Calculated properties

r2SCAN+U predicts that orthorhombic Fe2AsO6 (Pmn2_1) has a theoretical bandgap energy of 0.00 eV. GGA-PBE predicts that hexagonal YPdTl (P-62m) has a V/N of 22.6 Å³/atom. Experimentally, YPdTl (P-62m) has a volume of 21.67 Å³/atom (diffraction).